Computed values

Task: estimate the GGA-PBE result for Ga1 Nb3 Ti4 (Im-3m).
Answer: volume 17.0 Å³/atom

Q: What does r²SCAN give for H1 K3 O8 S2 (C2/c)?
A: The energy of formation is -1.86 eV/atom.

Q: What does HSE give for Fe5 Se6 (C222)?
A: The calculated least direct gap is 2.13 eV.

Q: What does r2SCAN+rVV10 give for CrOBr (Pmmn)?
A: The bulk modulus is 50 GPa.

Task: estimate the r²SCAN result for TbIrBi (P63mc) (remark: 4f moments left out).
Answer: net moment 0.00 μB/atom

Task: estimate the r²SCAN result for B4 Ir3 Ru3 Th2 (P6/mmm).
Answer: calculated band gap 0.00 eV

Q: What does r2SCAN+D4 give for SbPS2 (C2/c)?
A: The volume is 26.2 Å³/atom.

Q: What does r²SCAN give for Au1 Bi1 Ca1 Pd2 (P4/nmm)?
A: The density is 9.99 g/cm³, the cohesive energy is 3.67 eV/atom and the states at Fermi level is 0.35 per eV per atom.

Task: estimate the r²SCAN result for Ni3 Zr1 (P6$_{3}$/mmc).
Answer: density 8.66 g/cm³, energy above competing phases -31 meV/atom, cohesive energy 5.35 eV/atom and states at Fermi level 0.18 per eV per atom

Q: What does r2SCAN+U give for H1 Mn1 O2 (Fdd2)?
A: The volume is 8.5 Å³/atom.
Measurements on H1 Mn1 O2 (Pnma) find a volume of 8.72 Å³/atom (diffraction).

Q: What does r²SCAN give for B4 C3 Mo3 Re2 (P-6m2)?
A: The energy of formation is -0.23 eV/atom.

Task: estimate the HSE result for CdI2-type SnSe$_{2}$.
Answer: calculated least direct gap 1.85 eV
As measured, SnSe2 (P-3m1) has a smallest direct gap of 1.62 eV (CdI2 type, single crystal, 300 K, forbidden direct transitions, optical absorption edge).

Q: What does r²SCAN give for Co1 F5 Li2 (C2/c)?
A: The volume is 10.2 Å³/atom.

Task: estimate the r²SCAN result for Eu1 F4 I1 Y1 (P4/nmm).
Answer: energy of formation -3.79 eV/atom

Q: What does r2SCAN+rVV10 give for NaBeAs (P63/mmc)?
A: The volume is 18.4 Å³/atom.
Experiment gives it a volume of 18.85 Å³/atom (diffraction).

Task: estimate the GGA-PBE result for B2 KI.
Answer: volume 40.9 Å³/atom
In the lab, KI (Fm-3m) shows a volume of 44.09 Å³/atom (diffraction).

Q: What does GGA-PBE give for B6 Cr1 Sc1 V1 (Pmma)?
A: The largest atomic moment is 0.91 μB, the magnetisation is 0.00 T, the size of the spin polarisation at Fermi level is 0.0 % and the lead of parallel spins over the best other order is -13 meV per magnetic atom.

Q: What does r2SCAN+rVV10 give for Ag1 Br1 Cl2 Cs1 (I4/mmm)?
A: The density is 4.63 g/cm³, the energy above competing phases is 8 meV/atom, the cohesive energy is 2.91 eV/atom and the states at Fermi level is 0.23 per eV per atom.

Q: What does r2SCAN+U+rVV10 give for Br8 Cs3 H1 Mo2 (Cm)?
A: The largest atomic moment is 1.43 μB and the magnetisation is 0.00 T.

Task: estimate the GW (G0W0@r2SCAN) result for Ga1 Ir1 Mg1 Ti1 (F-43m) (start: r²SCAN).
Answer: calculated band gap 1.49 eV

Task: estimate the r2SCAN+rVV10 result for Br5 C1 K2 O1 Os1 (Pnma).
Answer: largest atomic moment 0.42 μB, magnetisation 0.00 T and lead of parallel spins over the best other order -3 meV per magnetic atom

Q: What does GGA-PBE give for C1 Cs1 N1 (R3m)?
A: The net moment is 0.00 μB/atom.

Q: What does r²SCAN give for PdRu(SO4)3 (P-1)?
A: The calculated least direct gap is 0.46 eV.

Task: estimate the HSE result for Cl6 Li2 S1 (P4$_{2}$/mnm).
Answer: calculated band gap 2.91 eV

Task: estimate the r²SCAN result for H5 Rh1 Sr2 (P4/nmm).
Answer: density 4.27 g/cm³, energy above competing phases -15 meV/atom and cohesive energy 3.26 eV/atom
Experimentally, H5 Rh1 Sr2 (fluorite-type metal lattice, Fm-3m) has a density of 4.2 g/cm³.

Task: estimate the GGA-PBE result for Pt6 Sn6 Ta5 (Cm).
Answer: density 12.55 g/cm³, energy above competing phases 42 meV/atom, cohesive energy 5.91 eV/atom and states at Fermi level 0.54 per eV per atom

Q: What does HSE give for Be1 Li4 O4 (Cmcm)?
A: The energy of formation is -1.74 eV/atom.

Task: estimate the HSE result for Ge1 H2 S3 (Cc).
Answer: calculated least direct gap 4.07 eV

Q: What does r2SCAN+U give for Ca2Ni3F12 (P1)?
A: The energy of formation is -2.76 eV/atom.

Q: What does HSE give for As1 N1 O1 Th2 (P2/m)?
A: The calculated least direct gap is 1.41 eV, the calculated band gap with spin-orbit coupling is 1.09 eV, the density is 9.58 g/cm³ and the energy above competing phases is -15 meV/atom.

Task: estimate the r²SCAN result for Li1 Pd1 Sc1 Si2 (I-4m2) (no spin).
Answer: energy of formation -0.72 eV/atom

Task: estimate the GGA-PBE result for Ba1 Hf1 O5 Si1 (C2/c).
Answer: net moment 0.00 μB/atom